Calculated properties

Q: What does GGA-PBEsol give for the (010) surface of ZrTiO4 [P2/c] (10.2 Å film)?
A: The calculated E<sub>g</sub> is 3.16 eV.
In the lab, bulk ZrTiO4 (alloy, Pbcn) shows a band gap of 3.65 eV (diffuse reflectance at room temperature).

Q: What does vdW-DF-cx give for the (010) face of Pt<sub>7</sub>Cu<sub>4</sub> intermetallic [P-1] (9.2 Å thick)?
A: The near-Fermi-level density of states (DOS, window half-width ≈ 0.2 eV) is 1.016 states/eV per atom.

Task: estimate the HSE result for the calcium nickel boride CaNi<sub>4</sub>B [P6/mmm].
Answer: near-Fermi-level density of states (DOS, window half-width ≈ 0.4 eV) 0.428 states/eV per atom

Task: estimate the r²SCAN result for Al<sub>2</sub>PAs(11-20) [P-6m2] (7.3 Å thick).
Answer: surface energy 0.42 J/m²